Computed values

With GGA-PBE, we obtain for RuRhCo (space group #44) a volume of 12.9 Å³ per atom. Calculations on VReS3Se (space group #156) with PBE+D3(BJ) yield a volume of 16.9 Å³ per atom. With PET-OMat-S (machine-learned potential), we obtain for Ga2AlP3 (space group #156) (ε_[1-100] = -2.4%, uniaxial) a volume of 20.6 Å³ per atom. With GGA-PBEsol, we obtain for ordered Hf0.5Zr0.5O2 (space group #59) a volume of 10.9 Å³ per atom. With r²SCAN, we obtain for PbZnS2 (space group #156) a volume of 26.2 Å³ per atom. Calculations on ZrRuPtSi2 (space group #119) with MS2 yield a volume of 15.4 Å³ per atom. With SevenNet-0 (machine-learned potential), we obtain for tantalum pentoxide (space group #65) (ε_[100] = +1.5%, uniaxial) a volume of 14.2 Å³ per atom. As measured, unstrained Ta2O5 (Pmmm) has a volume of 12.73 Å³/atom (diffraction). With GFN1-xTB (tight binding), we obtain for wurtzite GaN (space group P63mc) a volume of 13.0 Å³ per atom. In experiments on it, the volume is 11.52 Å³/atom (diffraction). With PET-OMAD-S (machine-learned potential), we obtain for InGaAl2N4 (space group #25) a volume of 11.8 Å³ per atom. With PBEsol+D3, we obtain for In2GaP3 (space group #44) (ε_[010] = -0.8%, uniaxial) a volume of 23.2 Å³ per atom. With PET-MAD-S 1.6 (machine-learned potential), we obtain for cuprous oxide (space group #224) (ε_[111] = +1.5%, uniaxial) a volume of 12.7 Å³ per atom. In the lab, unstrained Cu2O (Pn-3m) shows a volume of 12.97 Å³/atom (diffraction). With MACE-MPA-0 (machine-learned potential), we obtain for CoNi3 (space group Cmmm) (-1% biaxial strain in the (001) plane) a volume of 10.8 Å³ per atom. Calculations on SnSi2O6 (space group C2/c) (+0.5% biaxial strain in the (100) plane) with GGA-PBEsol yield a volume of 12.3 Å³ per atom. Calculations on manganese diboride (space group #191) (+0.75% biaxial strain parallel to (0001)) with PET-OMat-S (machine-learned potential) yield a volume of 7.6 Å³ per atom. Experimentally, unstrained MnB2 (P6/mmm) has a volume of 7.93 Å³/atom (diffraction). With GGA-PBE, we obtain for PZT 50/50 (space group #123) (initial structure: P4/mmm) a volume of 13.6 Å³ per atom. With GGA-PBEsol, we obtain for Y3ScO6 (space group #146) (+1% biaxial strain parallel to (10-10)) a volume of 13.7 Å³ per atom.